Computed values

GGA-PBE predicts that Ti4Ni3P8 [P-4m2] (-2.4% biaxial strain in the (001) plane) has a volume of 13.3 Å³/atom.

Stillinger-Weber (force field) gives zinc blende CdSe [F-43m, no. 216] (under an applied pressure of 8 GPa) a volume of 24.4 Å³/atom. When CdSe (P63mc) at ambient pressure is measured, the volume is 28.05 Å³/atom (diffraction).

PET-OMat-S (machine-learned potential) gives Hf4Co7Ge6 [Im-3m] a volume of 14.2 Å³/atom.

AM05 predicts that cubic MnRbF3 (-1% (001) biaxial strain) has a volume of 15.0 Å³/atom.